{"compound": "ZrZnSi", "space_group": "P-6m2", "method": "PET-OMAD-S (machine-learned potential)", "volume [Å³ per atom]": 16}
{"compound": "tetragonal NbPt4", "space_group": "I4/m, no. 87", "method": "PET-OMAD-S (machine-learned potential)", "volume [Å³ per atom]": 15}
{"compound": "orthorhombic Sc3Sb2Se", "space_group": "Immm, no. 71", "method": "DFT-PBEsol", "lowest optical phonon at the zone centre (negative if imaginary) [cm⁻¹]": 58.79}
{"compound": "trigonal AlSiCN", "space_group": "P3m1, no. 156", "method": "AFQMC", "cohesive energy [eV/atom]": 6.124}
{"compound": "hexagonal Zr3Ta3SiAs2", "space_group": "P-62m, no. 189", "method": "MS-PBEl", "calculated band gap [eV]": 0.0}
{"compound": "orthorhombic GaAl2N3", "space_group": "Imm2, no. 44", "system": "under biaxial strain of -1% in the (001) plane", "method": "DFT-PBEsol", "calculated band gap [eV]": 3.1, "experiment": "GaAl2N3 (alloy, P63mc): band gap = 4.87 eV (film, optical transmittance and reflectance)"}
{"compound": "CuInSb", "space_group": "P3m1", "system": "on the lattice of AuInSb", "method": "WC", "calculated band gap [eV]": 0.0}
{"compound": "stannite Cu2ZnSiTe4", "space_group": "I-42m", "method": "B3LYP", "volume [Å³ per atom]": 28}
{"compound": "Cd3SnS3Te", "space_group": "R3m", "system": "on the lattice of Cd3ZnS3Te", "method": "PET-OMAD-S (machine-learned potential)", "lowest optical phonon at the zone centre (negative if imaginary) [cm⁻¹]": 31.80}
{"compound": "rhombohedral Cd3Zn2S4Se", "space_group": "R3m, no. 160", "method": "DFT (r2SCAN)", "remark": "without LO-TO splitting", "highest zone-center phonon frequency [cm⁻¹]": 333}
{"compound": "FePtAgNi5", "space_group": "P4/mmm", "method": "DFT-PBEsol", "elastic constant C13 [GPa]": 183.3, "elastic constant C33 [GPa]": 250.7, "elastic constant C44 [GPa]": 115.6, "largest spin moment on one atom [μB]": 2.865, "Poisson's ratio (Hill average)": 0.330, "longitudinal speed of sound in a polycrystal [km/s]": 5.308}
{"compound": "ZrSi2-type hafnium digermanide", "system": "under biaxial strain of -0.75% in the (001) plane", "method": "DFT-PBEsol", "remark": "without LO-TO splitting", "highest zone-center phonon frequency [cm⁻¹]": 242}
{"compound": "monoclinic Bi2Te2Se", "space_group": "Cm, no. 8", "method": "r²SCAN+D3(BJ)", "density [g/cm³]": 7.529, "mean distance to the nearest neighbour [Å]": 3.007, "lattice constant a [Å]": 20.87, "lattice constant b [Å]": 4.306, "lattice constant c [Å]": 7.436, "β of the conventional cell [°]": 96.73, "experiment": "Bi2Te2Se (kawazulite, R-3m): density = 7.5 g/cm³"}
{"compound": "cubic CrAu3", "space_group": "Pm-3m, no. 221", "method": "WC", "density of states within about 0.4 eV of the Fermi level [states/eV per atom]": 0.504, "spin polarisation near the Fermi level [%]": 19.85, "largest spin moment on one atom [μB]": 3.704}
{"compound": "orthorhombic IF (iodine monofluoride)", "space_group": "Cmcm, no. 63", "method": "PET-OMat-S+D3(BJ) (machine-learned potential)", "remark": "doubtful: it relaxed to a cell whose proportions differ from the given one's by over 8%", "volume [Å³ per atom]": 28}
{"compound": "tetragonal Hf2MoAg", "space_group": "P4/mmm, no. 123", "method": "DFT-PBEsol", "elastic constant C13 [GPa]": 111.8, "elastic constant C33 [GPa]": 159.8, "elastic constant C44 [GPa]": 56.76, "Poisson's ratio (Hill average)": 0.347, "longitudinal speed of sound in a polycrystal [km/s]": 4.043, "transverse speed of sound in a polycrystal [km/s]": 1.959}
{"compound": "trigonal KMgBiBr6", "space_group": "P312, no. 149", "method": "AM05", "remark": "without LO-TO splitting", "highest zone-center phonon frequency [cm⁻¹]": 257}
{"compound": "cubic HfIrCoAl", "space_group": "F-43m, no. 216", "method": "DFT-PBEsol", "remark": "without LO-TO splitting", "highest zone-center phonon frequency [cm⁻¹]": 284}
{"compound": "orthorhombic MgS2", "space_group": "Pnnm, no. 58", "method": "DD-r²SCANH", "calculated smallest direct gap [eV]": 3.581}
{"compound": "rhombohedral Na3Ag3Sb2", "space_group": "R-3m, no. 166", "system": "ε = +2% along [0001], all other strain components zero", "method": "hybrid DFT (HSE06)", "calculated band gap [eV]": 0.8}
{"compound": "tetragonal PtPd5As", "space_group": "P4/mmm, no. 123", "method": "MS-B86bl", "density of states within about 0.2 eV of the Fermi level [states/eV per atom]": 0.674}
{"compound": "tetragonal Li6S2Se", "space_group": "I4/mmm, no. 139", "system": "under biaxial strain of +0.75% in the (001) plane", "method": "optB88-vdW", "volume [Å³ per atom]": 16}
{"compound": "trigonal In2NP", "space_group": "P3m1, no. 156", "system": "P = 1.5 GPa", "method": "BEEF-vdW", "calculated band gap [eV]": 0.0}
{"compound": "alpha-WSnO4", "system": "(100)-plane biaxial strain: +2.25%, cell clamped out of plane", "method": "DD-RSH-CAM", "remark": "doubtful: the cell may not be fully relaxed", "calculated band gap [eV]": 3.0, "experiment": "unstrained WSnO4 (α (orthorhombic), Pnna): band gap = 1.7 eV (indirect, approximate)"}